Task: estimate the DFT (PBEsol) result for Rb2PdSSe (space group Imm2, No. 44).
Answer: elastic Debye temperature 199.7 K

Task: estimate the hybrid DFT (HSE06) result for Nb2Pt (space group P4/nmm, No. 129).
Answer: volume 17.0 Å³/atom

Q: What does PET-OMat-S (machine-learned potential) give for LaCu3Al2 (space group P6/mmm, No. 191)?
A: The elastic constant C44 is 57.07 GPa, the Poisson's ratio (Hill average) is 0.294, the longitudinal speed of sound in a polycrystal is 4.819 km/s, the transverse speed of sound in a polycrystal is 2.605 km/s and the elastic Debye temperature is 336.4 K.

Task: estimate the hybrid DFT (HSE06) result for CsCaIrH6 (space group F-43m, No. 216) (remark: doubtful).
Answer: hole mass (harmonic mean over directions) 8.015 m_e

Task: estimate the DFT (r2SCAN) result for magnesium pyrovanadate (Mg2V2O7) (space group C2/m, No. 12) (remark: doubtful).
Answer: mean electron mass 2.30 m_e

Task: estimate the r2SCAN+D3(BJ) result for tin(IV) selenide (SnSe2) (space group P6_3/mmc, No. 194).
Answer: volume 24.9 Å³/atom
As measured, SnSe2 (P-3m1) has a volume of 25.74 Å³/atom (diffraction).

Task: estimate the HSE03 result for CaMgZn2Ga (space group I-4m2, No. 119) (remark: without LO-TO splitting).
Answer: top optical phonon 237 cm-1

Task: estimate the DFT (PBEsol) result for TaCdAg (space group P4/nmm, No. 129).
Answer: volume 17.8 Å³/atom